Computed values

ilmenite-type CaSnO3, ε_biax = -1% in the (0001) plane by DD-RSH-CAM => calculated bandgap 6.58 eV [measured: unstrained CaSnO3 (R-3): band gap 4.4 eV (powder, optical absorption)]
lanthanum tin selenide (La4SnSe3) (No. 139), +0.8% uniaxial strain parallel to [100] by r2SCAN => minimum optical phonon frequency ω_min at the Γ point (imaginary modes negative) 67.35 cm⁻¹
BeCuAgGeTe4 (No. 82) by r2SCAN => enthalpy of formation -0.15 eV per atom
Cs2NaLiZn2Se4 (No. 21) by HSE06 => calculated bandgap 2.68 eV
stannite-type Cu2CdSnTe4, -0.8% uniaxial strain parallel to [001] by HSE06 => V/N 30.4 Å³ per atom
Pd5Zn2Cu intermetallic (No. 139) by PBEsol (remark: doubtful) => average DOS within approximately ±0.2 eV of the Fermi level 0.342 states/eV per atom
ZrRh intermetallic (No. 62) by r2SCAN => V/N 18.1 Å³ per atom [measured: volume 19.66 Å³/atom (diffraction)]
Nb2MoAu2 (I4/mmm) by PBEsol => minimum optical phonon frequency ω_min at the Γ point (imaginary modes negative) 101.2 cm⁻¹, e-ph resistivity at 300 K (I ∥ ab) 37.05 micro-ohm cm, phonon-limited resistivity along the c axis at 300 K 24.46 micro-ohm cm, electron-phonon coupling constant λ 0.434, electronic mean free path at T = 300 K 6.624 nm
Ba2MgCa (Imm2) by SOGGA => V/N 40.1 Å³ per atom
lanthanum rhodium germanide (LaRhGe) (No. 187) by HISS+SOC => V/N 22.1 Å³ per atom
lanthanum manganese silicide (LaMnSi3) (No. 107) by PET-OMat-S (machine-learned potential) => VRH shear modulus G 55.98 GPa, isotropic Young's modulus in the Voigt–Reuss–Hill (VRH) scheme 142.9 GPa, elastic stiffness c11 175.0 GPa, elastic stiffness c12 59.35 GPa, elastic stiffness c13 73.55 GPa, elastic stiffness c33 200.1 GPa
Cd4Zn2Se2Te3S (No. 1), ε_biax = -1% in the (100) plane by r2SCAN => minimum optical phonon frequency ω_min at the Γ point (imaginary modes negative) 34.96 cm⁻¹